compound & symmetry & case & functional & remark & cell volume per atom [Å³ per atom] & observed \\
\hline
KLaTi$_2$O$_6$ & Amm2, No. 38 & - & PET-MAD-S 1.6 (machine-learned potential) & doubtful & 11.9 & - \\
ordered Ga$_{0.5}$In$_{0.5}$P & C2/m, No. 12 & - & PET-OMAD-S (machine-learned potential) & - & 18.4 & - \\
PbBi & P-6m2, No. 187 & - & PET-OMAD-S (machine-learned potential) & - & 30.1 & - \\
Tl$_3$Cl$_2$Br & P-6m2, No. 187 & - & DFT (PBEsol) & - & 32.4 & - \\
ordered Sb$_2$S$_{1.5}$Se$_{1.5}$ & P2$_1$/m, No. 11 & +0.5% isotropic strain within the (001) plane & PET-MAD-S 1.6+D3(BJ) (machine-learned potential) & - & 26.3 & - \\
Au4InSn & C2 & - & DFT (PBE) & doubtful: this method may have relaxed the cell to another structure than the given one & 21.7 & - \\
Li$_2$TaVO$_6$ & P4/m, No. 83 & - & SevenNet-l3i5 (machine-learned potential) & - & 10.8 & - \\
MgZnTe2 & P3m1 & -0.8% biaxial strain in the (0001) plane & DFT (PBEsol) & - & 30.3 & - \\
SrCaHf$_2$O$_6$ & P4/mmm, No. 123 & - & MACE-MPA-0+D3(BJ) (machine-learned potential) & - & 13.8 & - \\
Co$_{11}$Pd$_3$ & P3m1, No. 156 & -2.4% isotropic strain within the (0001) plane & MACE-MPA-0 (machine-learned potential) & - & 11.6 & - \\
InGa5N6 & R3 & +1.6% biaxial strain in the (11-20) plane & DFT (PBE) & - & 12.7 & - \\
TaNbV$_2$O$_{10}$ & Pm, No. 6 & - & PET-MAD-S 1.6 (machine-learned potential) & - & 13.0 & - \\
FeSi-type ruthenium monosilicide & - & - & DFT (LDA) & - & 12.7 & - \\
AuB$_3$O$_6$ & C2, No. 5 & - & MACE-MPA-0 (machine-learned potential) & - & 12.3 & - \\
InNbO4 & P-4m2 & - & DFT (PBE) & - & 11.7 & InNbO4 (P2/c): volume = 11.96 Å³/atom (diffraction) \\
Ta$_4$VC$_5$ & C2/m, No. 12 & at 9 GPa & DFT (PBE) & - & 10.6 & - \\
w-BN & P63mc & -1% uniaxial strain along [1-100] & DFT (PBE) & - & 5.9 & unstrained BN (F-43m): volume = 5.91 Å³/atom (diffraction) \\
wurtzite ZnS & P63mc & started as wurtzite & DFT (PBE) & - & 20.3 & volume = 19.81 Å³/atom (diffraction) \\
Ta$_2$TiAl$_9$ & Fmmm, No. 69 & - & DFT (PBEsol) & - & 15.8 & - \\
ordered CoGe$_{0.4}$Si$_{0.6}$ & P4/mmm, No. 123 & +2.25% isotropic strain within the (001) plane & DFT (PBEsol) & - & 11.1 & - \\
ordered CdSe$_{0.5}$Te$_{0.5}$ & C2, No. 5 & - & bond-order (force field) & - & 30.6 & - \\
Pb2HfSnO6 & I4mm & - & rev-vdW-DF2 & - & 14.3 & - \\
ScGa2Al3N6 & P3m1 & - & PET-OMat-S (machine-learned potential) & - & 11.7 & - \\
W3MoSe8 & Imm2 & +0.8% biaxial strain in the (010) plane & MACE-MPA-0+D3(BJ) (machine-learned potential) & - & 20.9 & - \\